r2SCAN+rVV10 gives I-Cu₂WS₄ a computed VBM–CBM gap of 1.6 eV. In experiments on Cu2WS4 (I-42m), the band gap is 2.1 eV (powder, diffuse reflectance). DFT (r2SCAN) gives Co4AlSi3 (Im-3m) a net magnetic moment μ of 0.4 μB per atom. DFT (PBEsol) gives tetragonal GaAl₄P₂As₃ (#119) (-0.75% [110] uniaxial strain) (remark: without LO-TO splitting) a maximum zone-center phonon frequency (no LO-TO splitting) of 431 cm⁻¹. DFT (LDA) predicts that Y2ZrN2 (R-3m) (remark: doubtful: it includes the strain energy of another functional's geometry) has a formation energy per atom of -1.7 eV per atom. PET-OMAD-S (machine-learned potential) predicts that hexagonal Sc₃PtRh₂Ga₃ (#189) has a lowest q = 0 optical phonon frequency ν_opt (minus sign if imaginary) of 86.09 cm⁻¹. DFT (PBEsol) predicts that cubic GaAl₃N₄ (#215) (-0.75% biaxial strain parallel to (001)) has an E_strain of 1.126 meV atom⁻¹ and a mean biaxial stress (tension positive) of -2.072 GPa. PBEsol+DMFT predicts that tetragonal Ba₂VO₄ (#139) has a computed VBM–CBM gap of 0.0 eV. DFT (PBEsol) gives trigonal Sn₄Cd₂SeTe₅ (#156) a compression modulus of 51 GPa. hybrid DFT (HSE06) gives tetragonal LaTi₂Al₄ (#139) a computed VBM–CBM gap of 0.0 eV. DFT (LDA) predicts that cubic Sr₂ScNbO₆ (#225) (remark: doubtful: it includes the strain energy of another functional's geometry) has a formation energy per atom of -3.5 eV per atom. hybrid DFT (HSE06) gives trigonal TiMoTaSe₆ (#156) a density of states within about 0.2 eV of the Fermi energy of 0.352 states/eV per atom. DFT (r2SCAN) predicts that TiTa2SiC4 (P3m1) has a lowest q = 0 optical phonon frequency ν_opt (minus sign if imaginary) of 67.11 cm⁻¹. PET-OMAD-S (machine-learned potential) gives tetragonal BaMgGa₃ (#119) a compression modulus of 42 GPa. DFT (LDA) gives LaRhGe (P-6m2) a density of states within about 0.2 eV of the Fermi energy of 0.974 states/eV per atom and an average Fermi velocity of 3.376 10⁵ m/s. RPA@r2SCAN predicts that B2CSe (I-42d) has a formation energy per atom of 0.0 eV per atom. hybrid DFT (HSE06) predicts that orthorhombic RhPtAl₂ (#47) has a formation energy per atom of -1.2 eV per atom. r2SCAN+rVV10 gives FrKI2 (R-3m) a computed minimum direct band gap of 4.048 eV. r2SCAN+rVV10 predicts that Y2Pt2Te (P-6m2) has an atomic volume of 25 A^3/atom. HSE06+D3(BJ) gives monoclinic Ti₂Pt₂S₃Se₅ (#6) (+0.75% [001] uniaxial strain) an atomic volume of 20 A^3/atom. AM05 predicts that orthorhombic LaAlS₂ (#31) has an atomic volume of 21 A^3/atom. vdW-DF-cx predicts that Mn3Ge (Fm-3m) has a computed VBM–CBM gap of 0.0 eV. As measured, Mn3Ge (phase not stated) has a band gap of 0 eV (a metal, no gap). PET-MAD-S 1.6+D3(BJ) (machine-learned potential) predicts that rhombohedral Se (#148) (at 2 GPa) has a lowest q = 0 optical phonon frequency ν_opt (minus sign if imaginary) of 77.55 cm⁻¹. PET-OMAD-S+D3(BJ) (machine-learned potential) predicts that tetragonal CuInSiS₄ (#82) (remark: without LO-TO splitting) has a maximum zone-center phonon frequency (no LO-TO splitting) of 526 cm⁻¹. GFN1-xTB (tight binding) predicts that tetragonal InSn₇ (#121) has a lowest q = 0 optical phonon frequency ν_opt (minus sign if imaginary) of -62.89 cm⁻¹. hybrid DFT (HSE06) predicts that HgZnSSe (R3m) (-0.5% biaxial strain in the (0001) plane) has a computed minimum direct band gap of 0.657 eV. optB88-vdW gives trigonal HfZrTiTe₆ (#156) an atomic volume of 31 A^3/atom. hybrid DFT (HSE06) gives tetragonal CaLiSb (#139) a lowest q = 0 optical phonon frequency ν_opt (minus sign if imaginary) of 65.64 cm⁻¹. r2SCANh predicts that LaInOTe2 (Aem2) has a computed VBM–CBM gap of 0.8 eV. SevenNet-0 (machine-learned potential) gives tetragonal BaGaGeF (#129) a lowest q = 0 optical phonon frequency ν_opt (minus sign if imaginary) of 38.89 cm⁻¹. r2SCAN+SOC predicts that monoclinic K₄AuICl₂ (#10) has a formation energy per atom of -1.6 eV per atom. DFT (r2SCAN) gives tetragonal La₂Sc₂Sn₂N (#139) a density of states within about 0.2 eV of the Fermi energy of 0.889 states/eV per atom. HSEsol gives wurtzite BeS an atomic volume of 14 A^3/atom.